Simulation summary

Calculations on Cs2TiF6 (space group No. 164) (-0.75% biaxial strain in the (0001) plane) with WC yield a volume of 17.9 Å³ per atom. Measurements on unstrained Cs2TiF6 (P-3m1) find a volume of 18.59 Å³/atom (295 K, diffraction).